First-principles data

| Crystal | Symmetry | Case | Method | Remark | Result | expt. |
|---|---|---|---|---|---|---|
| rhombohedral GaInSe2 | R3m | at a pressure of 2 GPa | hybrid DFT (HSE06) | - | calculated minimum direct energy gap 1.260 eV | - |
| trigonal CdSe2Zn | P3m1 | - | Stillinger-Weber (force field) | - | stiffness matrix element C44 24.49 GPa; isotropic Poisson ratio (VRH) 0.286; isotropic aggregate V_P 4.250 km s⁻¹; polycrystalline transverse sound velocity 2.327 km s⁻¹; Debye temperature derived from elastic moduli 263.9 K | - |
| hexagonal InSn | P63/mmc | - | DFT (r2SCAN) | - | min. optical phonon freq. at Γ (imag. as negative) 76.37 cm-1 | - |
| SSe2TeZr2 | - | free-standing 2D crystal | DFT (LDA) | doubtful | density of states within about 0.2 eV of the Fermi energy 0.138 states/eV per atom | - |
| InSb3Se2Te4 | - | free-standing 2D crystal | hybrid DFT (HSE06) | - | calculated bandgap 0.9 eV | - |
| rhombohedral CsF2Na | R-3m | - | PBE0@PBE | - | calculated minimum direct energy gap 8.642 eV | - |
| hexagonal GeSiTi2 | P-6m2 | under biaxial strain of -2.4% in the (0001) plane, other dimensions fixed | optB88-vdW | doubtful | density of states within about 0.2 eV of the Fermi energy 0.434 states/eV per atom | - |
| orthorhombic Ba2NbO6Sc | Amm2 | lattice parameters set to ScPb2NbO6 values | DFT-PBE | - | average nearest-neighbor distance 2.139 Å; Ba-site bond length averaged over the 3 nearest neighbours 2.806 Å | - |
| orthorhombic C2GeSi3 | Cmc21 | - | PBE+rVV10L | - | density of states within about 0.4 eV of the Fermi energy 0.208 states/eV per atom | - |
| monoclinic O2Si | Cc | +3.6% [100]/[010] shear strain | HSE06@PBE | - | calculated minimum direct energy gap 7.431 eV | unstrained O2Si (P42/mnm): optical gap = 8.75 eV (single crystal, 290 K, optical absorption threshold) |
| monoclinic Cl8HfZr | P2 | at a pressure of 4 GPa | MACE-MPA-0+D3(BJ) (machine-learned potential) | - | cell volume per atom 24 Å3/atom | - |
| body-centered tetragonal OZn | - | - | MACE-MPA-0 (machine-learned potential) | - | ΔH_f -1.5 eV atom⁻¹ | OZn (wurtzite, P63mc): formation enthalpy = -350.5 kJ/mol (298.15 K) |
| BaSb2O6 | P-31m | +2.4% biaxial strain in the (0001) plane | DFT-PBEsol | - | ΔE vs. the undeformed cell 13.57 meV atom⁻¹; ⟨σ_∥⟩ (tension positive) 5.824 GPa | - |
| RuCoNi3Al5 | Amm2 | -3% uniaxial strain along [010] | DFT (LDA) | - | calculated bandgap 0.0 eV | - |
| AlTe | - | free-standing 2D crystal | DFT-PBEsol | - | electron affinity 3.4 eV | - |
| orthorhombic GeO8Si2Sn | Immm | - | MACE-MPA-0 (machine-learned potential) | - | bulk modulus B 233 GPa | - |
| tetragonal O6Sr2TiZr | I4/m | under biaxial strain of +3% in the (110) plane, other dimensions fixed | DFT-PBEsol | - | ΔE vs. the undeformed cell 27.40 meV atom⁻¹; ⟨σ_∥⟩ (tension positive) 10.95 GPa | - |
| cubic PPb2S6Sc | Fm-3m | at a pressure of 2 GPa | optB86b-vdW | - | cell volume per atom 20 Å3/atom | - |
| trigonal ClCu2I | P3m1 | - | DFT-PBEsol | - | ΔH_f -0.3 eV atom⁻¹ | - |
| GeC | Cm | - | GFN1-xTB (tight binding) | - | density of states within about 0.2 eV of the Fermi energy 0.170 states/eV per atom | - |
| cubic InLi2Sn | Fm-3m | at a pressure of 2 GPa | PET-OMat-S (machine-learned potential) | - | bulk modulus B 42 GPa | - |
| monoclinic GeIrPtSi | P21/m | -4.5% axial strain in the [010] direction | DFT-PBEsol | - | cell volume per atom 15 Å3/atom | - |
| rhombohedral KS2Y | R-3m | under biaxial strain of +1.5% in the (0001) plane | PET-OMat-S (machine-learned potential) | - | ΔE vs. the undeformed cell 3.624 meV atom⁻¹; ⟨σ_∥⟩ (tension positive) 1.454 GPa | - |
| orthorhombic AgCe2CoIn | Pmc21 | under biaxial strain of +1% in the (100) plane | DFT-PBE | - | a-axis lattice constant 3.711 Å; cell parameter along the b axis 7.794 Å; cell parameter along the c axis 7.952 Å; ρ 8.113 g/cm^3; average nearest-neighbor distance 2.745 Å; shortest center-to-vertex distance in the Co coordination polyhedron 2.614 Å | - |